First-principles data

1. orthorhombic ordered PtGe0.5Si0.5 (space group #31): PW91 volume 16 Å^3/atom
2. trigonal NiCoAsP (space group #156), 3:3 superlattice: DFT-PBE volume 13 Å^3/atom
3. Zn2SSe (space group P3m1): DFT-r2SCAN m_e* 0.17 m0
4. tetragonal ordered GaAs0.5P0.5 (space group #115): DFT-r2SCAN calculated band-gap energy 1.6 eV; vs observed: GaAs0.5P0.5 (alloy, F-43m): band gap = 2.0 eV (300 K)